Within r2SCAN+D3(BJ), a neutral vacant Ta site in 2Ha-TaSe2 (24-site supercell) (remark: doubtful) is found to have a near-Fermi-level density of states (DOS, window half-width ≈ 0.4 eV) of 0.524 states/eV per atom. A neutral O interstitial defect in titanium aluminum carbide (Ti5Al2C3) (No. 166) (40-site supercell) was studied in DFT (r2SCAN), where its near-Fermi-level density of states (DOS, window half-width ≈ 0.4 eV) equals 0.304 states/eV per atom. Within DFT-PBEsol, LaPtGa intermetallic (No. 189) is found to have a near-Fermi-level density of states (DOS, window half-width ≈ 0.4 eV) of 0.590 states/eV per atom. niobium silicide (NbSi2) (No. 151) was studied in DFT (LDA), where its near-Fermi-level density of states (DOS, window half-width ≈ 0.4 eV) equals 0.327 states/eV per atom. N substituting for C (site 2 of 4) in NbSi3C4 (P3m1) (1 in 16) was studied in DFT-PBE, where its near-Fermi-level density of states (DOS, window half-width ≈ 0.4 eV) equals 0.268 states/eV per atom. Within DFT-PBEsol, ruthenium cobalt nickel silicide (RuCo2NiSi8) (No. 8) is found to have a near-Fermi-level density of states (DOS, window half-width ≈ 0.4 eV) of 0.343 states/eV per atom. CuAl2-type CrSb2 (I4/mcm) was studied in DFT (r2SCAN), where its near-Fermi-level density of states (DOS, window half-width ≈ 0.4 eV) equals 0.575 states/eV per atom, its degree of spin polarisation around EF equals 14.08 % and its max. atomic spin moment ms equals 2.777 Bohr magnetons. In the lab, CrSb2 (marcasite/loellingite type, Pnnm) shows an ordered moment of 1.94 μB (for Cr, 4 K, neutron diffraction). Within PBEsol+U, a neutral O interstitial defect in molybdenum chromium nitride (Mo3CrN4) (No. 164) (32-site supercell) is found to have a near-Fermi-level density of states (DOS, window half-width ≈ 0.4 eV) of 0.338 states/eV per atom, a degree of spin polarisation around EF of -9.50 %, a M_tot per cell of 8.463 Bohr magnetons and a max. atomic spin moment ms of 3.008 Bohr magnetons. Si4C3Sn (No. 6) was studied in DFT (r2SCAN), where its near-Fermi-level density of states (DOS, window half-width ≈ 0.4 eV) equals 0.225 states/eV per atom. Within DFT-PBEsol, a neutral vacant In site in Ag6InSn intermetallic (No. 123) (32-site supercell) is found to have a near-Fermi-level density of states (DOS, window half-width ≈ 0.4 eV) of 0.314 states/eV per atom. Within MS2, platinum cobalt silicide (Pt3CoSi4) (No. 8) is found to have a near-Fermi-level density of states (DOS, window half-width ≈ 0.4 eV) of 0.252 states/eV per atom. Ta substituting for Sr in SrGa2H2 (P-3m1) (1 in 8) was studied in rSCAN, where its near-Fermi-level density of states (DOS, window half-width ≈ 0.4 eV) equals 0.150 states/eV per atom. A Cu-for-Ni substitution (site 6 of 6) in Ti2TaNi6Pt3 intermetallic (No. 25) (dopant: Cu, 8.33%) was studied in DFT-PBEsol, where its near-Fermi-level density of states (DOS, window half-width ≈ 0.4 eV) equals 0.693 states/eV per atom. Within DFT-PBEsol, CsCl-type PdAl is found to have a near-Fermi-level density of states (DOS, window half-width ≈ 0.4 eV) of 0.310 states/eV per atom. Within DFT-PBEsol, copper cobalt bismuth oxide (CuCo2BiO4) (No. 2) (remark: doubtful) is found to have a near-Fermi-level density of states (DOS, window half-width ≈ 0.4 eV) of 0.349 states/eV per atom. A B-for-C substitution (site 3 of 6) in Nb3ZrSi2C6 (No. 156) (sublattice concentration 1/18) was studied in DFT (r2SCAN) (remark: doubtful: the average over energy may be far from the value at the Fermi level itself, and can even change the other way), where its near-Fermi-level density of states (DOS, window half-width ≈ 0.4 eV) equals 0.294 states/eV per atom. Within r2SCAN+D3(BJ), WMo2SnTe8 (Pm) is found to have a near-Fermi-level density of states (DOS, window half-width ≈ 0.4 eV) of 0.392 states/eV per atom. A Fe-for-Al substitution (next to 5 Al and 6 Cu) in eta2-CuAl (sublattice concentration 1/15) was studied in DFT-PBE, where its near-Fermi-level density of states (DOS, window half-width ≈ 0.4 eV) equals 0.299 states/eV per atom, its degree of spin polarisation around EF equals -23.67 %, its M_tot per cell equals 2.534 Bohr magnetons and its max. atomic spin moment ms equals 2.465 Bohr magnetons. A Mn-for-Ti substitution in beta-TiCl3 (sublattice concentration 1/6) was studied in rev-vdW-DF2, where its near-Fermi-level density of states (DOS, window half-width ≈ 0.4 eV) equals 0.349 states/eV per atom, its degree of spin polarisation around EF equals 10.40 %, its M_tot per cell equals 4.997 Bohr magnetons and its max. atomic spin moment ms equals 4.265 Bohr magnetons. A neutral H interstitial in W (Im-3m) (32-atom cell) was studied in DFT-PBE, where its near-Fermi-level density of states (DOS, window half-width ≈ 0.4 eV) equals 0.464 states/eV per atom. ordered W0.5Mo0.5Te2 (No. 11) was studied in rev-vdW-DF2, where its near-Fermi-level density of states (DOS, window half-width ≈ 0.4 eV) equals 0.316 states/eV per atom. A neutral vacant Se site (next to 3 Nb) in NbWS2Se2 (No. 156) (24-site supercell) was studied in optB86b-vdW, where its near-Fermi-level density of states (DOS, window half-width ≈ 0.4 eV) equals 0.265 states/eV per atom. Within RPBE, ordered Al0.5In0.5 (No. 123) is found to have a near-Fermi-level density of states (DOS, window half-width ≈ 0.4 eV) of 0.455 states/eV per atom and an ω_max(Γ) of the simulation cell of 174.6 cm-1. Within DFT (LDA), manganese boride (MnB2) (No. 191) (remark: not the ground state) is found to have a near-Fermi-level density of states (DOS, window half-width ≈ 0.4 eV) of 0.404 states/eV per atom, a degree of spin polarisation around EF of -1.43 % and a max. atomic spin moment ms of 1.684 Bohr magnetons. Experimentally, it has an ordered moment of 2.6 μB (powder, for Mn, neutron diffraction). rock-salt LaTe (Fm-3m) was studied in DFT-PBEsol, where its near-Fermi-level density of states (DOS, window half-width ≈ 0.4 eV) equals 0.634 states/eV per atom. ordered PdSi0.75Ge0.25 (No. 146) was studied in DFT (r2SCAN) (remark: doubtful: the average over energy may be far from the value at the Fermi level itself, and can even change the other way), where its near-Fermi-level density of states (DOS, window half-width ≈ 0.4 eV) equals 0.349 states/eV per atom. Within DFT-PBEsol, S substituting for N in rock-salt TiN (Fm-3m) (25% S) is found to have a near-Fermi-level density of states (DOS, window half-width ≈ 0.4 eV) of 0.554 states/eV per atom. A15 Nb3Ge (Pm-3n) was studied in MS2 (remark: doubtful), where its near-Fermi-level density of states (DOS, window half-width ≈ 0.4 eV) equals 1.021 states/eV per atom. tungsten vanadium sulfide (W3VS8) (No. 25) was studied in DFT (r2SCAN), where its near-Fermi-level density of states (DOS, window half-width ≈ 0.4 eV) equals 0.220 states/eV per atom. A Ge-for-Sb substitution (next to 4 In) in AlIn4N2Sb3 (No. 8) (sublattice concentration 1/9) was studied in DFT (r2SCAN), where its near-Fermi-level density of states (DOS, window half-width ≈ 0.4 eV) equals 0.224 states/eV per atom. Within DFT-PBEsol, MgGa2P2 (P63/mmc) is found to have a near-Fermi-level density of states (DOS, window half-width ≈ 0.4 eV) of 0.082 states/eV per atom. Within revTPSS, PtNiCuAl3 (P4mm) is found to have a near-Fermi-level density of states (DOS, window half-width ≈ 0.4 eV) of 0.302 states/eV per atom.